First-principles data

According to r²SCAN+D3(BJ), Au<sub>2</sub>S<sub>2</sub>IBr (space group No. 1) has a maximum zone-centre phonon frequency ω<sub>max</sub> of the modelled cell of 416.8 cm-1 and a formation energy referenced to the P-1 phases of AuSBr and AuSI of -2.272 meV per atom. According to r2SCAN, B<sub>5</sub>N<sub>4</sub>As (space group No. 82) (remark: doubtful) has an electron band mass of 0.35 m_e. According to SevenNet-0 (machine-learned potential), Mg<sub>4</sub>Cd<sub>2</sub>Te<sub>5</sub>Se (space group No. 1) has an arithmetic mean of the Voigt and Reuss shear moduli of 10.85 GPa, a Young's modulus E in the Hill approximation of 29.57 GPa, a maximum zone-centre phonon frequency ω<sub>max</sub> of the modelled cell of 248.2 cm-1, a formation energy referenced to the Cc phases of Mg<sub>2</sub>CdTe<sub>3</sub> and Mg<sub>2</sub>CdSe<sub>3</sub> of 8.476 meV per atom, a Voigt-Reuss-Hill Poisson ratio ν<sub>VRH</sub> of 0.362 and a polycrystalline longitudinal sound velocity of 3.430 km s⁻¹. According to LDA, Ge (space group P43212) (+3% biaxial strain in the (001) plane) has a V/N of 20.8 A^3/atom. As measured, unstrained Ge (P43212) has a volume of 20.45 Å³/atom (diffraction).